Calculated properties

HSE12 gives monoclinic Al<sub>4</sub>N<sub>2</sub>PSb (Pm, #6) (+1.5% [001] uniaxial strain) an electronic density of states near the Fermi level (within about 0.2 eV) of 0.093 states/eV per atom. LDA predicts that ZrSnS3Te (P3m1) has an electronic density of states near the Fermi level (within about 0.2 eV) of 0.167 states/eV per atom. HSE06 predicts that orthorhombic Lu<sub>3</sub>C (Immm, #71) has an electronic density of states near the Fermi level (within about 0.2 eV) of 0.913 states/eV per atom and a mean Fermi speed of 2.239 10⁵ m/s. HSE06 predicts that cubic Ti<sub>3</sub>Ag (Pm-3n, #223) (-3% (001) biaxial strain, out-of-plane dimension fixed) has an electronic density of states near the Fermi level (within about 0.2 eV) of 0.657 states/eV per atom, a strain energy E<sub>s</sub> of 30.65 meV per atom and a ⟨σ<sub>∥</sub>⟩ (tension positive) of -10.88 GPa. SOGGA predicts that rhombohedral Cu<sub>5</sub>Sn (R32, #155) (constrained to the Cu<sub>5</sub>Ge lattice) has an electronic density of states near the Fermi level (within about 0.2 eV) of 0.260 states/eV per atom. HSE03 predicts that L12 Fe3Ga (Pm-3m) (+2% biaxial strain in the (001) plane) has an electronic density of states near the Fermi level (within about 0.2 eV) of 0.488 states/eV per atom, a spin polarization P close to the Fermi level of -48.67 %, a maximum local spin moment of 3.059 μ_B, a strain energy E<sub>s</sub> of -11.85 meV per atom and a ⟨σ<sub>∥</sub>⟩ (tension positive) of -3.090 GPa. When unstrained Fe3Ga (Fm-3m) is measured, the ordered moment is 2.5 μB (for Fe). PBEsol predicts that Heusler Co<sub>2</sub>FeIn (Fm-3m, #225) has an electronic density of states near the Fermi level (within about 0.2 eV) of 0.348 states/eV per atom, a mean Fermi speed of 5.476 10⁵ m/s, a spin polarization P close to the Fermi level of 22.60 % and a maximum local spin moment of 2.839 μ_B. PBEsol predicts that cubic Rh<sub>7</sub>Sn (Fm-3m, #225) (remark: doubtful) has an electronic density of states near the Fermi level (within about 0.2 eV) of 0.962 states/eV per atom. SCC-DFTB (tight binding) gives hcp Ag (P63/mmc) (+2.25% shear strain between [11-20] and [0001]) an electronic density of states near the Fermi level (within about 0.2 eV) of 0.344 states/eV per atom, a mean Fermi speed of 11.39 10⁵ m/s, a strain energy E<sub>s</sub> of 0.116 meV per atom and a shear stress τ of 0.224 GPa. LDA predicts that orthorhombic Ta<sub>2</sub>Nb<sub>2</sub>CN<sub>3</sub> (Pmm2, #25) has an electronic density of states near the Fermi level (within about 0.2 eV) of 0.415 states/eV per atom. r2SCAN+D3(BJ) predicts that cubic CaCu<sub>4</sub>In (F-43m, #216) (-0.75% [001] uniaxial strain) has an electronic density of states near the Fermi level (within about 0.2 eV) of 0.442 states/eV per atom. mBEEF gives tetragonal TiPt<sub>5</sub>P (P4/mmm, #123) an electronic density of states near the Fermi level (within about 0.2 eV) of 0.527 states/eV per atom. LDA predicts that tetragonal IrNiSn<sub>4</sub> (P4/mmm, #123) has an electronic density of states near the Fermi level (within about 0.2 eV) of 0.357 states/eV per atom. HSE12s predicts that AgAlTe2 (R-3m) has an electronic density of states near the Fermi level (within about 0.2 eV) of 0.225 states/eV per atom and a mean Fermi speed of 5.166 10⁵ m/s. LDA+SOC gives Ru2Cu (P63/mmc) an electronic density of states near the Fermi level (within about 0.2 eV) of 1.164 states/eV per atom. HSE06 gives AuSn2 (Pnnm) an electronic density of states near the Fermi level (within about 0.2 eV) of 0.250 states/eV per atom. HSE06 gives tetragonal AlTaGe (P4/nmm, #129) an electronic density of states near the Fermi level (within about 0.2 eV) of 0.349 states/eV per atom. TPSS predicts that cubic SrAg<sub>2</sub>Y (Fm-3m, #225) has an electronic density of states near the Fermi level (within about 0.2 eV) of 0.768 states/eV per atom and a mean Fermi speed of 5.277 10⁵ m/s. r2SCAN predicts that tetragonal RuCuAl (P4/nmm, #129) (constrained to the FeCuAl lattice) has an electronic density of states near the Fermi level (within about 0.2 eV) of 0.715 states/eV per atom. r2SCAN+SOC predicts that MoPtCu (P-6m2) has an electronic density of states near the Fermi level (within about 0.2 eV) of 0.420 states/eV per atom and a mean Fermi speed of 5.034 10⁵ m/s. LDA+SOC gives hexagonal Mn3Ge (P63/mmc) (+2.4% biaxial strain in the (0001) plane, other dimensions held) an electronic density of states near the Fermi level (within about 0.2 eV) of 1.260 states/eV per atom, a maximum local spin moment of 2.861 μ_B and a maximum absolute site-resolved orbital moment m<sub>orb</sub> of 0.010 μ_B. When unstrained Mn3Ge (hexagonal, P63/mmc) is measured, the ordered moment is 2 μB (for Mn, neutron diffraction). HSE06 predicts that tetragonal ordered Ni<sub>2</sub>Ge<sub>0.5</sub>Si<sub>0.5</sub> (P4/mmm, #123) (remark: doubtful) has an electronic density of states near the Fermi level (within about 0.2 eV) of 0.239 states/eV per atom. HISS+SOC predicts that orthorhombic Ta<sub>3</sub>Ru<sub>4</sub>Cu (Pmmm, #47) (+4.5% strain along [001], no Poisson relaxation) has an electronic density of states near the Fermi level (within about 0.2 eV) of 0.075 states/eV per atom, a strain energy E<sub>s</sub> of 36.75 meV per atom and a stress along the uniaxial loading direction (positive for tension) of 16.84 GPa. r2SCAN+D3(BJ) predicts that Bi2O2Te (I4/mmm) (+3% uniaxial strain along [001], other dimensions held) has an electronic density of states near the Fermi level (within about 0.2 eV) of 0.046 states/eV per atom, a strain energy E<sub>s</sub> of 5.969 meV per atom and a stress along the uniaxial loading direction (positive for tension) of 3.105 GPa.